DFT results

Task: estimate the PBEsol+DMFT result for a slab cut parallel to the (010) plane of FeCoSi (ca. 7 Å thick).
Answer: largest long-lived d-shell local moment in the paramagnetic state 2.109 μ_B and highest instantaneous on-site magnetic moment of the d electrons 2.458 μ_B

Task: estimate the LDA result for Pd3In (space group Pm-3m).
Answer: calculated band-gap energy 0.0 eV

In experiments on bulk LiInS2 (orthorhombic, Pna21), the band gap is 3.57 eV (direct).
Q: What does HSE06 give for the orthorhombic lithium thioindate(100) surface (t$_{film}$ = 3.4 Å)?
A: The calculated band-gap energy is 3.5 eV.

Task: estimate the r2SCAN result for a neutral indium self-interstitial in La$_{14}$InSn (space group P4/mmm, no. 123) (supercell of 32 atoms).
Answer: maximum atomic displacement in the host lattice 1.345 Å

Task: estimate the r2SCAN result for the Cd$_{2}$HgZn$_{2}$Se$_{5}$(11$\bar{2}$0) surface (space group R3m, no. 160) (t$_{film}$ = 4.2 Å).
Answer: E$_{surf}$ 0.3 J/m²

Q: What does SCAN+rVV10 give for a neutral phosphorus monovacancy (3-fold site) in BaAgInP$_{2}$ (space group C2/m, no. 12) (30-atom supercell, referenced to the pure elements) (remark: doubtful: it includes the strain energy of another functional's geometry)?
A: The ΔE$_{f}$ is 1.4 eV.

Q: What does HSE06 give for the (110) surface of SrCa3Ge2 (space group Pmc21) (8.5 Å film)?
A: The E$_{vac}$ − E$_{CBM}$ is 2.2 eV.

Q: What does r2SCAN give for the (001) surface plane of beryllium diphosphide (BeP$_{2}$) (space group C2/c, no. 15) (t$_{film}$ = 3.7 Å) (remark: doubtful)?
A: The work function is 4.2 eV.

Task: estimate the r2SCAN result for the SrPd$_{4}$Si$_{4}$(101) surface (space group I4/m, no. 87) (t$_{film}$ = 8.0 Å).
Answer: average DOS within approximately ±0.2 eV of the Fermi level 0.342 states/eV per atom

Q: What does HSE03 give for a (110) film of RaTe (about 13 Å thick)?
A: The calculated E$_{g}$^dir is 1.848 eV.

Q: What does DSH give for Mg$_{6}$Nb$_{4}$O$_{15}$F (space group Cm, no. 8)?
A: The calculated electronic gap between occupied and empty levels is 3.712 eV and the highest spin magnetic moment among all atomic sites is 0.472 μ_B.

Q: What does HISS give for CuGaGe (space group F-43m) (remark: doubtful)?
A: The average DOS within approximately ±0.4 eV of the Fermi level is 0.278 states/eV per atom.

Experiment gives BiNbO4 (P-1) a band gap of 3.36 eV (powder, diffuse reflectance).
Q: What does LDA give for BiNbO4 (space group Cmc21)?
A: The calculated E$_{g}$^dir is 2.669 eV.

Q: What does PBEsol give for a neutral titanium monovacancy (5-fold site) in Ti$_{4}$N$_{3}$ (space group I4/mmm, no. 139) (35-atom supercell, Ti-rich conditions)?
A: The ΔE$_{f}$ is 4.6 eV.

Task: estimate the r2SCAN result for a neutral palladium self-interstitial in PdAu$_{7}$ (space group Fm$\bar{3}$m, no. 225) (32-atom supercell, Pd-rich conditions) (remark: doubtful).
Answer: ΔE$_{f}$ 3.7 eV

Task: estimate the r2SCAN+D3(BJ) result for a neutral Au vacancy (site 4 of 7) in Au14CuGe (space group Amm2) (32-atom cell, from the pure elements).
Answer: ΔE$_{f}$ 0.4 eV

Task: estimate the PBEsol result for the CaLaPd$_{4}$Ge$_{2}$(11$\bar{2}$0) surface (space group P$\bar{6}$m2, no. 187) (t$_{film}$ = 8.7 Å).
Answer: average DOS within approximately ±0.2 eV of the Fermi level 0.719 states/eV per atom

Task: estimate the r2SCAN-L result for Mg5Ag2Zn (space group Pbam).
Answer: average DOS within approximately ±0.4 eV of the Fermi level 0.295 states/eV per atom

Task: estimate the vdW-DF result for the (10-11) surface of Ir2PdSn4 (space group R-3m) (7.2 Å film) (remark: doubtful: it includes the strain energy of another functional's geometry).
Answer: E$_{surf}$ 0.9 J/m²

Task: estimate the SOGGA result for Cu$_{2}$TeS (space group P2$_{1}$, no. 4).
Answer: average DOS within approximately ±0.4 eV of the Fermi level 0.261 states/eV per atom

Task: estimate the SCAN+rVV10 result for neutral antisite indium on the gallium sublattice (site 1 of 2) in InGaAlAs$_{3}$ (space group C2, no. 5) (supercell of 36 atoms).
Answer: calculated largest eigenvalue gap in the neighborhood of the Fermi level 0.860 eV and calculated electronic gap between occupied and empty levels 0.860 eV

Q: What does HSEsol give for the (101) surface of Ta4NiP (space group P4/mcc) (3.8 Å film)?
A: The average DOS within approximately ±0.2 eV of the Fermi level is 0.543 states/eV per atom.

Task: estimate the HSE06 result for the (101) surface of Cu2ZnCl4 (space group I-42m) (9.5 Å film).
Answer: E$_{vac}$ − E$_{CBM}$ 3.3 eV

Q: What does PBEsol give for ZrGeO4 (space group I41/a)?
A: The E$_{f}$ is -2.7 eV per atom.